ZrTe₅ in Cmcm, #63, -1.5% strain applied along the [001] axis | r2SCAN+D3(BJ) | calculated energy band gap 0.00 eV; vs measured: ZrTe5 (Cmcm): band gap 0.01 eV (single crystal, approximate, chemical vapour transport grown, resistivity peak at 145 K)
SmZn₂Ge₂ in I4/mmm, #139 | r2SCAN meta-GGA | enthalpy of formation -0.47 eV/atom
PbHg₃S₂Se₂ in Pmm2, #25, Amm2 ordered phase | TPSS (remark: doubtful: it includes the strain energy of another functional's geometry) | configurational energy (Fmm2 ordering taken as zero) 7.727 meV atom⁻¹
SnS₂ in P2₁/c, #14 | rev-vdW-DF2 | orientationally averaged effective hole mass (harmonic average) 0.532 mₑ
BaAgN in C2/c | PET-OMat-S (machine-learned potential) | G_VRH 18.58 GPa | VRH-averaged elastic modulus E 49.21 GPa | isotropic Poisson ratio (VRH) 0.324 | polycrystalline longitudinal elastic wave velocity v_l 3.424 km/s | polycrystalline transverse sound velocity 1.748 km/s | Debye temperature from elastic constants 203.3 K
Cr₃Ge in Pm-3n, #223 | DFT (PBEsol) (remark: doubtful: two programs disagree under PBEsol) | Im(ñ) at 589 nm 4.460
Ca₂Ni₂O₅ in P4/mmm, #123, +3.6% (110) biaxial strain, out-of-plane dimension fixed | HSEsol (remark: doubtful) | calculated smallest direct gap 0.797 eV
TiS2 in Pa-3 | rSCAN (remark: doubtful: it includes the strain energy of another functional's geometry) | enthalpy of formation -1.20 eV/atom; vs measured: TiS2 (P-3m1): formation enthalpy -407 kJ/mol (powder, thermochemical tables of Kubaschewski et al.)
Y₂PbSi in Amm2, #38, fixed Y₂SiGe cell | DFT (PBEsol) | bulk elastic modulus 132 GPa
CuAgGa₂Se₄ in P1, #1 | MS1 (remark: doubtful: it includes the strain energy of another functional's geometry) | configurational energy (I-4 ordering taken as zero) 52.02 meV atom⁻¹
B1 CsCl | r2SCAN meta-GGA | bulk elastic modulus 15 GPa; vs measured: CsCl (CsCl type, Pm-3m): bulk modulus 18.2 GPa (300 K, adiabatic)
CoNiGe₂Si₂ in R3m, #160 | PET-OMat-S (machine-learned potential) | cell volume per atom 14.1 Å³/atom
ZnSiPSb in Cc | HSE06 hybrid DFT | electron effective mass m* 0.36 mₑ
Pb₄STe₃ in R-3m, #166 | GW (G0W0 from r2SCAN) | calculated smallest direct gap 0.779 eV
Cs₂AgCuBr₆ in I4/mmm, #139 | r2SCAN meta-GGA | a 7.501 angstrom | c-axis length 11.39 angstrom | mass density 4.751 g/cm³ | mean nearest-neighbour (NN) spacing 2.706 angstrom | distance from cesium to the closest atom in its first coordination shell 3.764 angstrom | maximum first-shell bond length around cesium 3.900 angstrom
Sc4In3Se in Cmmm | r2SCAN meta-GGA | enthalpy of formation -0.67 eV/atom